First-principles data

TlInSn2Bi2 [Cm, #8] by PET-OMat-S (machine-learned potential) → K0 38 GPa
CaCdAs [C2/m, #12] by DFT (PBEsol) (remark: without LO-TO splitting) → highest Γ-point phonon frequency 207 cm^-1
ordered Cd0.875Hg0.125Se0.875Te0.125 [P3m1, #156] by PET-OMat-S (machine-learned potential) → K0 42 GPa
La2Co2Ga [R-3m, #166] by r²SCAN+rVV10 → atomic volume 24.5 Å3/atom
MnF3 [C2/c], spins parallel by WC → net spin moment 1.00 μB/atom
Cu2HgPbSe2Te2 [C2], -3% uniaxial strain along [001] by r2SCAN meta-GGA → density of states within about 0.2 eV of the Fermi energy 0.250 states/eV per atom, E_strain 2.331 meV/atom, applied uniaxial stress (σ > 0 for tension) -0.837 GPa
MgAg2GeSe4 [Fmm2, #42] by r2SCAN meta-GGA → optical transition energy (median) 4.753 eV, energy relative to the I-4 ordering 19.52 meV/atom
CaLaIn4 [F-43m] by DFT (PBEsol) (remark: without LO-TO splitting) → highest Γ-point phonon frequency 195 cm^-1
Ag2Cu2O3 [I41/amd, #141] by PBEsol+SOC (remark: doubtful) → density of states within about 0.4 eV of the Fermi energy 0.431 states/eV per atom, highest spin moment of any atom 0.145 μB
MgMnIrPt [F-43m, #216] by HSE06 hybrid DFT (remark: not the ground state) → atomic volume 14.9 Å3/atom
Cu2ZnGeSTe3 [Amm2, #38] by PET-MAD-S 1.6 (machine-learned potential) → Hill-averaged shear modulus GH 22.15 GPa, Hill-averaged Young's modulus 58.61 GPa, Γ-point frequency of the computational cell's topmost phonon branch 317.9 cm^-1, energy relative to the Cm ordering 32.91 meV/atom, VRH Poisson's ratio 0.323, longitudinal sound velocity vl (polycrystalline) 3.875 km s⁻¹
Ru5Ni3 [Cmmm, #65] by SevenNet-0 (machine-learned potential) (remark: without LO-TO splitting) → highest Γ-point phonon frequency 243 cm^-1
Hf6CSb [R-3, #148] by optB88-vdW (remark: doubtful: it includes the strain energy of another functional's geometry) → formation energy -0.37 eV atom⁻¹
Y4Co2Sn5 [C2/m, #12], (010) biaxial strain, ε = -1% by DFT (PBEsol) → atomic volume 22.2 Å3/atom
L21-TiNi2Al, (001) biaxial strain, ε = -0.8% by r2SCAN meta-GGA → crystal density 6.425 g/cm3, average nearest-neighbor distance 2.527 Å, distance from aluminum to the closest atom in its first coordination shell 2.527 Å, maximum distance from Al to its first-shell neighbors 2.527 Å, (001) out-of-plane strain 1.026 % [measured: unstrained TiNi2Al (DO3, Fm-3m): density = 6.38 g/cm³]
PdAuIn4 [P4/mmm, #123] by HSE06 hybrid DFT → density of states within about 0.2 eV of the Fermi energy 0.291 states/eV per atom
Nb2NiPt [Pmm2, #25], at 2 GPa by HSE03+SOC → atomic volume 15.0 Å3/atom
ordered Sr0.5Ca0.5Y2O4 [Amm2, #38], (001)-plane biaxial strain: +2.4%, cell clamped out of plane by HSE06 hybrid DFT → computed band-gap energy 4.74 eV
CsScMnI6 [P312, #149], (0001) biaxial strain, ε = +1.5% by r2SCAN meta-GGA → highest spin moment of any atom 4.568 μB
Al6TeSe2S3 [P3m1] by MACE-MPA-0+D3(BJ) (machine-learned potential) (remark: without LO-TO splitting) → highest Γ-point phonon frequency 413 cm^-1
CoPtNi2Si5 [Imm2, #44] by DFT (PBEsol) → formation energy -0.45 eV atom⁻¹
C6H18SSi2 [C2/c, #15], at 8 GPa by EV93 (remark: doubtful) → harmonic average of the effective mass of holes over crystal directions 3.075 m_0
Ti3VRu2Si4 [Amm2, #38], +3% axial strain in the [010] direction by r2SCAN meta-GGA → lattice constant a 3.783 Å, b-axis lattice constant 9.001 Å, c 8.533 Å, crystal density 5.818 g/cm3, average nearest-neighbor distance 2.450 Å, distance from vanadium to the closest atom in its first coordination shell 2.493 Å
NbAs2 [C2/m], started as C2 by r2SCAN meta-GGA → crystal density 7.387 g/cm3, average nearest-neighbor distance 2.609 Å, lattice constant a 9.370 Å, b-axis lattice constant 3.415 Å, c 7.836 Å, cell angle beta (conventional cell) 119.5 deg [measured: density = 7.41 g/cm³ (monoclinic), a = 9.354, b = 3.381, c = 7.799 Å (on the paper's own axes)]
C4H14F2CoN2O6 [P21/c, #14] by r2SCAN meta-GGA → net spin moment 0.10 μB/atom
SrTl2Se2O8 [R-3m, #166] by SOGGA → formation energy -1.25 eV atom⁻¹
GaAl2B2P5 [R3m, #160] by r²SCAN+D3(BJ) → computed band-gap energy 0.99 eV
fluorite neptunium dioxide by DFT (PBEsol) → lattice constant a 5.321 Å, crystal density 11.86 g/cm3, average nearest-neighbor distance 2.304 Å [measured: a = 5.434 Å (fluorite type), density = 11.1 g/cm³ (cubic, 298 K)]
Al6C3N2 [R-3m, #166], at 3 GPa by SCAN+rVV10 → computed band-gap energy 0.00 eV
ordered Ba0.25Sr0.75Se0.25Te0.75 [Amm2, #38], (010) biaxial strain, ε = -2% by DFT (PBEsol) → computed band-gap energy 1.41 eV
ZrTaSTe3 [P3m1, #156], (0001)-plane biaxial strain: +3%, cell clamped out of plane by r²SCAN+D3(BJ) → average nearest-neighbor distance 2.763 Å, distance from tellurium to the closest atom in its first coordination shell 2.846 Å, maximum distance from Te to its first-shell neighbors 2.884 Å
ordered Rb0.5Na2.5As [Immm, #71], (010) biaxial strain, ε = -0.5% by DFT (PBEsol) → atomic volume 31.0 Å3/atom